PET-OMat-S (machine-learned potential) run on Cs2TlBiF6 (Fm-3m) finished: lowest Γ-point phonon frequency excluding acoustic modes (imaginary reported as negative) = -69.83 cm-1
DFT-PBE run on cesium peroxide (Immm) (remark: without LO-TO splitting) finished: ω_max(Γ) = 789 cm-1; vs observed: highest zone-centre phonon 742 cm⁻¹ (by Raman scattering)
DFT-r2SCAN run on GeSi5 (Pmma), at 3 GPa finished: lowest Γ-point phonon frequency excluding acoustic modes (imaginary reported as negative) = 86.50 cm-1
DFT-PBEsol run on rhombohedral Fe2S3O12, -1% biaxial strain parallel to (0001) finished: calculated E_gap = 0.9 eV